At the r²SCAN level, Zn2GaMg (space group C2/m) shows a volume of 17 Å³ per atom.
According to AM05, trigonal Li2LaYCu4P4 (space group P-3m1, #164) ((2,2) superlattice) has a volume of 15 Å³ per atom.
At the r²SCAN level, V4C2SnGe (space group P-6m2) (1 + 1 superlattice) shows a volume of 13 Å³ per atom.
When LaCoGe3 (I4mm) is measured, the volume is 18.67 Å³/atom (diffraction). According to r²SCAN, tetragonal LaCoGe3 (space group I4mm, #107) has a volume of 19 Å³ per atom.
According to MACE-MPA-0 (machine-learned potential), monoclinic HfFeIr2Co2AlGa (space group Pm, #6) ((2,2) superlattice) has a volume of 14 Å³ per atom.
According to MACE-MPA-0 (machine-learned potential), SrCaMg4In2O2 (space group P4/mmm) (2 + 2 superlattice) has a volume of 20 Å³ per atom.
Measurements on IrGe (Pnma) find a volume of 15.37 Å³/atom (diffraction). According to GGA-PBEsol, orthorhombic IrGe (space group Pnma, #62) has a volume of 15 Å³ per atom.
According to PET-OMat-S (machine-learned potential), Zn4S2TeSe (space group P2221) (2 + 2 superlattice) has a volume of 23 Å³ per atom.
Experimentally, BaZrO3 (Pm-3m) has a volume of 14.73 Å³/atom (diffraction). According to MS-PBEl, cubic BaZrO3 (space group Pm-3m) has a volume of 15 Å³ per atom.
According to GGA-PBEsol, orthorhombic HfVNi2Ge2 (space group Pmm2, #25) ((2,2) superlattice) has a volume of 14 Å³ per atom.
According to PET-OMat-S (machine-learned potential), hexagonal SrLiP (space group P-6m2, #187) has a volume of 23 Å³ per atom.
According to r2SCAN-L, tetragonal RhAuIn4 (space group P4/mmm, #123) has a volume of 23 Å³ per atom.
According to SevenNet-l3i5 (machine-learned potential), CaCoRuSiGe (space group P4mm) (1 + 1 superlattice) has a volume of 17 Å³ per atom.
At the GGA-PBEsol level, cubic CaCuBi (space group F-43m, #216) shows a volume of 24 Å³ per atom.
According to r²SCAN, hexagonal CrMoP2 (space group P-6m2, #187) ((4,4) superlattice) has a volume of 13 Å³ per atom.
At the r2SCAN+SOC level, CdAt2 (space group I-42d) shows a volume of 47 Å³ per atom.
At the HSE12 level, rhombohedral Nb2Mo2C3 (space group R-3m, #166) ((2,2) superlattice) shows a volume of 12 Å³ per atom.
According to HSE03, monoclinic Sr2Ag2Pd2ZnGe3 (space group P2, #3) ((2,2) superlattice) has a volume of 21 Å³ per atom.
According to PET-OMat-S (machine-learned potential), orthorhombic Pt10SnPb (space group Pmmm, #47) ((1,1) superlattice) has a volume of 17 Å³ per atom.
In the lab, Nb2Se3 (P21/m) shows a volume of 20.02 Å³/atom (diffraction). At the HSE06 level, monoclinic Nb2Se3 (space group P21/m, #11) shows a volume of 20 Å³ per atom.
At the r²SCAN level, monoclinic PdCuTe2Se2 (space group P2, #3) ((4,4) superlattice) shows a volume of 23 Å³ per atom.
According to GGA-PBEsol, ZrScCu2Si2 (space group Pmn21) (2 + 2 superlattice) has a volume of 15 Å³ per atom.
According to PET-OMAD-S (machine-learned potential), tetragonal Y3ZrIr2Rh2 (space group P4mm, #99) ((2,2) superlattice) has a volume of 19 Å³ per atom.
According to GGA-PBEsol, orthorhombic Mn2FePb3 (space group Cmmm, #65) has a volume of 19 Å³ per atom.